Within DSH, AgCNS (R3m, rhombohedral) (+1% [1-100] uniaxial strain) is found to have a calculated VBM–CBM gap of 4.87 eV. When AgCNS (C2/c) is measured, the band gap is 3.4 eV (powder, nanostructure, diffuse reflectance).
Sn3Cu2In (P-6m2, hexagonal) (keeping the Ag3Cu2In lattice) was studied in HSE03, where its calculated VBM–CBM gap equals 0.00 eV.
In2BBi3 (Cm, monoclinic) was studied in HSE12s+SOC, where its calculated VBM–CBM gap equals 0.00 eV.
Within AM05, C54 TiSi2 (Fddd) (-1.2% biaxial strain in the (001) plane) is found to have a calculated VBM–CBM gap of 0.00 eV. Measurements on unstrained TiSi2 (face-centred orthorhombic, Fddd) find a band gap of 0 eV (a metal, no gap).
zinc blende ZnSe (F-43m, cubic) was studied in revPBE0, where its calculated VBM–CBM gap equals 3.18 eV. When it is measured, the band gap is 2.7 eV (p-type).
TaVPt2 (P4/mmm, tetragonal) was studied in AM05, where its calculated VBM–CBM gap equals 0.00 eV.
Within HSE06, SrAg5 (F-43m, cubic) is found to have a calculated VBM–CBM gap of 0.00 eV.
Y2PdZnO6 (R-3, rhombohedral) was studied in r2SCAN+rVV10, where its calculated VBM–CBM gap equals 2.07 eV.
Within rev-vdW-DF2+SOC, SrNiAu2 (R3m, rhombohedral) is found to have a calculated VBM–CBM gap of 0.00 eV.
Within HSE06, ZrNiCuAl (P-3m1) is found to have a calculated VBM–CBM gap of 0.00 eV.
Within HSE06, CaMg3Se4 (Cm, monoclinic) is found to have a calculated VBM–CBM gap of 3.51 eV.
Within LDA, Ca4OS3 (Pmn21) (+3.6% shear strain between [100] and [010]) is found to have a calculated VBM–CBM gap of 2.67 eV.